According to r2SCAN, of the electrons alone, at long wavelengths, CdZn3Se4 (P-43m) has a birefringence of 0.000 and a refractive index of 2.538.
At the r2SCAN level, a HfTa3C2(10-12) slab (P-3m1) shows a work function of 4.2 eV.
At the r2SCAN level, Sc2Ir (Fd-3m) shows a density of 8.11 g/cm³, an energy above competing phases of 49 meV/atom, a cohesive energy of 5.86 eV/atom and a states at Fermi level of 1.08 per eV per atom.
At the HSE06 level, CaSiAs2 (I-42d) shows a net magnetic moment of 0.0 μB/atom.
According to anisotropic Eliashberg theory in r2SCAN, HoPdZn (P-62m) has a superconducting temperature by anisotropic Eliashberg theory in r2SCAN, with any correction for spin-orbit coupling of 2.3 K.
According to r2SCAN, Ra5Ta4O15 (P-3m1) has a density of 9.61 g/cm³, an energy above competing phases of -37 meV/atom and a cohesive energy of 6.63 eV/atom.
At the r2SCAN+rVV10 level, a La3ScO6(21-34) slab (R-3) shows an ionization energy of 4.3 eV.
At the r2SCAN+rVV10 level, a LiNO3(10-14) slab (R-3c) shows a surface energy of 0.3 J/m2.
At the r2SCAN level, MgZr3Zn4 (I4/mmm) shows a shear modulus of 48 GPa and a Young's modulus of 124 GPa.
At the HSE06 level, Ho2O2Se (P-3m1) shows a lattice thermal conductivity along a at 300 K by the Boltzmann equation in HSE06 of 16.70 W/(m K), a lattice thermal conductivity along b at 300 K by the Boltzmann equation in HSE06 of 16.70 W/(m K), a lattice thermal conductivity along c at 300 K by the Boltzmann equation in HSE06 of 9.93 W/(m K), a free path beyond which half of the heat is carried at 300 K by the Boltzmann equation in HSE06 of 42.3 nm, a mean lattice thermal conductivity with one isotope of each element at 300 K by the Boltzmann equation in HSE06 of 14.78 W/(m K) and a share of the heat-carrying phonons' scattering that is by four-phonon collisions at 300 K by the Boltzmann equation in HSE06 of 6.5 %.
At the Boltzmann equation in the hybrid HSE06 level, LiNdTi2O6 (Pmc2_1) shows a share of the lattice thermal conductivity that is tunnelling between modes at 300 K by the Boltzmann equation in HSE06 of 18.21 %, a ratio of the best direction's lattice thermal conductivity to the worst's at 300 K by the Boltzmann equation in HSE06 of 1.09, a lattice thermal conductivity in its worst direction at 300 K by the Boltzmann equation in HSE06 of 3.80 W/(m K), a mean width of the phonons, as a share of their frequency, at 300 K by the Boltzmann equation in HSE06 of 3.01 % and a mean lattice thermal conductivity in HSE06 at 300 K of 3.92 W/(m K).
At the DD-r2SCANH with spin-orbit coupling level, Sc4Ga4O11 (P1) shows a theoretical band gap of 3.4 eV.
According to Boltzmann equation in the hybrid HSE06, Ga4TiO8 (C2/m) has a share of the lattice thermal conductivity that is tunnelling between modes at 300 K by the Boltzmann equation in HSE06 of 5.26 %, a ratio of the best direction's lattice thermal conductivity to the worst's at 300 K by the Boltzmann equation in HSE06 of 3.34, a lattice thermal conductivity in its worst direction at 300 K by the Boltzmann equation in HSE06 of 5.03 W/(m K), a mean width of the phonons, as a share of their frequency, at 300 K by the Boltzmann equation in HSE06 of 2.59 % and a mean lattice thermal conductivity in HSE06 at 300 K of 9.9 W/(m K).
At the DD-RSH-CAM with spin-orbit coupling level, melilite-type Y2Be2GeO7 shows a theoretical band gap of 8.0 eV.
At the r2SCAN level, Rb2Te2 (P-62m) shows a formation energy of -1.0 eV/atom.
According to r2SCAN+rVV10, Y3MgAl2 (P-3m1) has a theoretical band gap of 0.0 eV.
At the fully quasi-harmonic phonons in HSE06 (with r2SCAN's k-mesh correction) level, Al2AsP (P-4m2) shows a mean linear thermal expansion at 300 K in the full quasi-harmonic approximation by HSE06 of 3.7 10⁻⁶/K.
At the r2SCAN level, Y4GeS3 (I4/mmm) shows a formation energy of -2.0 eV/atom.
At the strained cells' levels (r2SCAN, without spin-orbit coupling) level, KYTe2 (R-3m) shows an electrons' deformation potential of 2.9 eV.
At the r2SCAN+rVV10 level, ZnInAsSe (R3m) shows a lattice thermal conductivity along a at 300 K by the Boltzmann equation in r2SCAN of 9.79 W/(m K), a lattice thermal conductivity along b at 300 K by the Boltzmann equation in r2SCAN of 9.79 W/(m K), a lattice thermal conductivity along c at 300 K by the Boltzmann equation in r2SCAN of 10.59 W/(m K), a free path beyond which half of the heat is carried at 300 K by the Boltzmann equation in r2SCAN of 105.8 nm, a mean lattice thermal conductivity with one isotope of each element at 300 K by the Boltzmann equation in r2SCAN of 10.19 W/(m K) and a share of the heat-carrying phonons' scattering that is by four-phonon collisions at 300 K by the Boltzmann equation in r2SCAN of 16.5 %.
At the r2SCAN+rVV10 level, hexagonal Sm(OH)3 shows a bulk modulus of 82 GPa.
At the r2SCAN level, the (110) surface of Ba4InBi4 (P42/nmc) shows a work function of 3.6 eV.
According to r2SCAN, LiPd2Ag3 (Cmmm) has a resistivity at 300 K of a square wire 8 nm wide in r2SCAN, with any correction for spin-orbit coupling of 18.0 μΩ cm, a Drude lifetime of the electrons at 300 K in r2SCAN, with any correction for spin-orbit coupling of 39.4 fs, a phonon-limited resistivity at 77 K by Ziman's formula in r2SCAN, with any correction for spin-orbit coupling of 0.60 μΩ cm, a plasma energy in r2SCAN, with any correction for spin-orbit coupling of 5.97 eV, a rise of the phonon-limited resistivity with temperature at 300 K in r2SCAN, with any correction for spin-orbit coupling of 0.359 % per K and a ratio of the highest to the lowest resistivity by direction of 1.06.
At the linear response in r2SCAN level, Mg2In7 (P-31m) shows an electron-phonon coupling λ of 0.899.
At the r2SCAN level, Sc6AsS3 (P21/m) shows a shear modulus of 49 GPa and a Young's modulus of 125 GPa.
According to r2SCAN+rVV10, BiMnO3 (Pnma) has a mean ε2 of the transitions between bands from 800 to 2500 nm of 4.8, a mean absorption of a small sphere in water from 700 to 1350 nm of 12.9 μm² per μm³ and a mean absorption of a small sphere in water from 400 to 700 nm of 4.8 μm² per μm³.
At the r2SCAN level, a SrZn5(21-30) slab (P6/mmm) shows a surface energy of 1.0 J/m2.
At the r2SCAN level, Sc3S4 (I4/mmm) shows a resistivity at 300 K of a square wire 8 nm wide in r2SCAN, with any correction for spin-orbit coupling of 40.4 μΩ cm, a Drude lifetime of the electrons at 300 K in r2SCAN, with any correction for spin-orbit coupling of 14.5 fs, a phonon-limited resistivity at 77 K by Ziman's formula in r2SCAN, with any correction for spin-orbit coupling of 2.23 μΩ cm, a plasma energy in r2SCAN, with any correction for spin-orbit coupling of 3.62 eV, a rise of the phonon-limited resistivity with temperature at 300 K in r2SCAN, with any correction for spin-orbit coupling of 0.401 % per K and a ratio of the highest to the lowest resistivity by direction in r2SCAN, with any correction for spin-orbit coupling of 1.26.
According to r2SCAN, Sc3AlB4 (P-6m2) has a formation energy of -0.7 eV/atom.
As measured, Na3ScBr6 (P-31c) has a volume of 29.78 Å³/atom (diffraction). According to HSE06, Na3ScBr6 (P-31c) has a volume of 31 Å³/atom.
According to r2SCAN, LaPdO3 (Pnma) has a spread of the superconducting gap over the Fermi surface in r2SCAN, with any correction for spin-orbit coupling of 55 %, a London penetration depth without defects in r2SCAN, with any correction for spin-orbit coupling of 83 nm, a coherence length without defects in r2SCAN, with any correction for spin-orbit coupling of 30 nm, a product of λ and the phonons' mean square energy of 769 meV² and a logarithmic mean energy of the phonons that couple in r2SCAN, with any correction for spin-orbit coupling of 14.7 meV.
According to r2SCAN, LiMn(PO4)(OH) (P-1) has a bulk modulus of 97 GPa.